At the PBEsol level, SrAl2P2 (space group R-3m) (remark: without LO-TO splitting) shows a highest phonon wavenumber at q = 0 (without LO–TO splitting) of 428 cm⁻¹.
At the HSE12 level, the manganese platinum germanide Mn2PtGe (space group No. 123) ([100] axis strained uniaxially by -1.2%) (remark: without LO-TO splitting) shows a highest phonon wavenumber at q = 0 (without LO–TO splitting) of 242 cm⁻¹.
According to SevenNet-l3i5 (machine-learned potential), the chromium tantalum carbide Cr2Ta2C3 (space group No. 12) (+3% (010) biaxial strain) (remark: without LO-TO splitting) has a highest phonon wavenumber at q = 0 (without LO–TO splitting) of 630 cm⁻¹.
At the PBEsol level, the cadmium bismuth phosphide CdBiP (space group No. 24) (remark: without LO-TO splitting) shows a highest phonon wavenumber at q = 0 (without LO–TO splitting) of 319 cm⁻¹.
According to PBEsol, As1 Ga1 In2 N2 (space group No. 156) (remark: without LO-TO splitting) has a highest phonon wavenumber at q = 0 (without LO–TO splitting) of 597 cm⁻¹.
According to PET-MAD-S 1.6 (machine-learned potential), the calcium zinc oxide Ca2Zn5O7 (space group No. 160) (remark: without LO-TO splitting) has a highest phonon wavenumber at q = 0 (without LO–TO splitting) of 628 cm⁻¹.
According to MACE-MPA-0 (machine-learned potential), S3 Se2 Sn5 (space group No. 71) (remark: without LO-TO splitting) has a highest phonon wavenumber at q = 0 (without LO–TO splitting) of 214 cm⁻¹.
According to PET-OMat-S (machine-learned potential), Ag2CuIn intermetallic (space group No. 139) (in the unit cell of Pd2CuIn) (remark: without LO-TO splitting) has a highest phonon wavenumber at q = 0 (without LO–TO splitting) of 206 cm⁻¹.
According to PBEsol, Sc2CoIn intermetallic (space group No. 123) (under biaxial strain of -1.5% in the (100) plane, other dimensions fixed) (remark: without LO-TO splitting) has a highest phonon wavenumber at q = 0 (without LO–TO splitting) of 269 cm⁻¹.
According to MACE-MPA-0 (machine-learned potential), the lanthanum tin selenide La4SnSe3 (space group No. 139) (remark: without LO-TO splitting) has a highest phonon wavenumber at q = 0 (without LO–TO splitting) of 157 cm⁻¹.
In experiments on unstrained Nb2O5 (N, C2/m), the highest zone-centre phonon is 995 cm⁻¹ (298 K). At the PBEsol level, the niobium oxide Nb2O5 (space group No. 12) ([001] axis strained uniaxially by +1%) (remark: without LO-TO splitting) shows a highest phonon wavenumber at q = 0 (without LO–TO splitting) of 949 cm⁻¹.
At the PBEsol level, the chromium oxide Cr2O (space group No. 164) (remark: not the ground state; doubtful; without LO-TO splitting) shows a highest phonon wavenumber at q = 0 (without LO–TO splitting) of 398 cm⁻¹.
According to r2SCAN, the calcium tantalum oxide Ca2Ta2O7 (space group No. 227) (remark: without LO-TO splitting) has a highest phonon wavenumber at q = 0 (without LO–TO splitting) of 911 cm⁻¹.
At the MACE-MPA-0 (machine-learned potential) level, the copper zinc gallium telluride CuZn2GaTe4 (space group No. 121) (under biaxial strain of +1.6% in the (100) plane, other dimensions fixed) (remark: without LO-TO splitting) shows a highest phonon wavenumber at q = 0 (without LO–TO splitting) of 176 cm⁻¹.
According to r2SCAN, KNaCd2Bi2 intermetallic (space group No. 99) (in the unit cell of KNaMg2Bi2) (remark: without LO-TO splitting) has a highest phonon wavenumber at q = 0 (without LO–TO splitting) of 137 cm⁻¹.
According to r2SCAN, D022 VAl3 (+1.6% [100] uniaxial strain, lateral dimensions fixed) (remark: without LO-TO splitting) has a highest phonon wavenumber at q = 0 (without LO–TO splitting) of 388 cm⁻¹.
As measured, Si0.5Ge0.5 (diamond-type random alloy, Fd-3m) has a highest zone-centre phonon of 490 cm⁻¹ (film, 300 K, Raman scattering). According to HSE06, wurtzite SiGe (remark: without LO-TO splitting) has a highest phonon wavenumber at q = 0 (without LO–TO splitting) of 420 cm⁻¹.
In experiments on HgSe (F-43m), the highest zone-centre phonon is 132 cm⁻¹ (far-infrared reflectivity). At the PBEsol level, the mercury selenide HgSe (space group No. 154) (remark: without LO-TO splitting) shows a highest phonon wavenumber at q = 0 (without LO–TO splitting) of 211 cm⁻¹.
At the r2SCAN level, RuPtZnAl intermetallic (space group No. 216) (remark: without LO-TO splitting) shows a highest phonon wavenumber at q = 0 (without LO–TO splitting) of 304 cm⁻¹.
According to PBEsol, LaCuGa2Al4 intermetallic (space group No. 123) (remark: without LO-TO splitting) has a highest phonon wavenumber at q = 0 (without LO–TO splitting) of 362 cm⁻¹.
According to PBEsol, Al4 Ba1 S4 Se4 Sr1 (space group No. 21) (at 4 GPa) (remark: without LO-TO splitting) has a highest phonon wavenumber at q = 0 (without LO–TO splitting) of 494 cm⁻¹.
At the PBEsol level, Au1 S1 Sb1 (space group No. 31) (remark: without LO-TO splitting) shows a highest phonon wavenumber at q = 0 (without LO–TO splitting) of 286 cm⁻¹.
When ZnS (F-43m) is measured, the highest zone-centre phonon is 277 cm⁻¹ (Raman scattering at room temperature). At the PBEsol level, 4H-ZnS (remark: without LO-TO splitting) shows a highest phonon wavenumber at q = 0 (without LO–TO splitting) of 338 cm⁻¹.
At the PBEsol level, TaVMoRu (space group P4mm) (remark: without LO-TO splitting) shows a highest phonon wavenumber at q = 0 (without LO–TO splitting) of 308 cm⁻¹.
According to HISS, CsCl-type NiMn ([111] axis strained uniaxially by +3%) (remark: without LO-TO splitting) has a highest phonon wavenumber at q = 0 (without LO–TO splitting) of 262 cm⁻¹.
At the r2SCAN level, the sodium yttrium indium chloride NaYIn2Cl6 (space group No. 146) (remark: without LO-TO splitting) shows a highest phonon wavenumber at q = 0 (without LO–TO splitting) of 275 cm⁻¹.
At the r2SCAN level, TiIrRhPt (space group Pmmm) (+1.5% uniaxial strain along [100]) (remark: without LO-TO splitting) shows a highest phonon wavenumber at q = 0 (without LO–TO splitting) of 220 cm⁻¹.
As measured, CdO (rocksalt, Fm-3m) has a highest zone-centre phonon of 262 cm⁻¹ (infrared measurements). According to HSE06, wurtzite CdO (remark: without LO-TO splitting) has a highest phonon wavenumber at q = 0 (without LO–TO splitting) of 456 cm⁻¹.
According to PBEsol, the indium gallium aluminum arsenide In3GaAl2As6 (space group No. 156) (remark: without LO-TO splitting) has a highest phonon wavenumber at q = 0 (without LO–TO splitting) of 359 cm⁻¹.
According to r2SCAN, WNi3 (space group Pm-3n) (remark: without LO-TO splitting) has a highest phonon wavenumber at q = 0 (without LO–TO splitting) of 416 cm⁻¹.
According to r2SCAN, the indium bismuth oxide InBiO2 (space group No. 194) (under biaxial strain of -3.6% in the (11-20) plane, other dimensions fixed) (remark: without LO-TO splitting) has a highest phonon wavenumber at q = 0 (without LO–TO splitting) of 601 cm⁻¹.
At the PBEsol level, the titanium rhodium arsenide TiRhAs (space group No. 216) (remark: without LO-TO splitting) shows a highest phonon wavenumber at q = 0 (without LO–TO splitting) of 257 cm⁻¹.